{"formula": "delafossite CuAlO2", "sg": "R-3m", "xc": "DFT-PBEsol", "volume [Å³ per atom]": 9.9, "experiment": "volume 10.04 Å³/atom (diffraction)"}
{"formula": "Pt-Sn compound Pt2Sn", "sg": "P63/mmc", "case": "20 GPa", "xc": "DFT (r2SCAN)", "volume [Å³ per atom]": 15.8}
{"formula": "ordered Ge0.25Si0.75O2", "sg": "P-4m2", "case": "6 GPa", "xc": "rigid-ion Morse (force field)", "volume [Å³ per atom]": 17.2}
{"formula": "Ca-Pd compound CaPd5", "sg": "P6/mmm", "case": "under biaxial strain of +1.6% in the (0001) plane", "xc": "SevenNet-0 (machine-learned potential)", "volume [Å³ per atom]": 18.9, "experiment": "unstrained CaPd5 (P6/mmm): volume 16.15 Å³/atom (diffraction)"}
{"formula": "MoNb2N3", "sg": "P-3m1", "xc": "PET-MAD-S 1.6 (machine-learned potential)", "remark": "doubtful: it relaxed to a cell whose proportions differ from the given one's by over 8%", "volume [Å³ per atom]": 10.6}
{"formula": "zirconium rhodium aluminum antimonide Zr2Rh4AlSb", "sg": "R-3m", "case": "under biaxial strain of -1% in the (0001) plane", "xc": "MACE-MPA-0 (machine-learned potential)", "volume [Å³ per atom]": 16.7}
{"formula": "AlIn4P2Sb3", "sg": "R3m", "xc": "DFT-PBE", "volume [Å³ per atom]": 31.1}
{"formula": "scandium aluminum arsenide Sc5Al2As7", "sg": "C2/m", "xc": "DFT-PBE", "volume [Å³ per atom]": 20.3}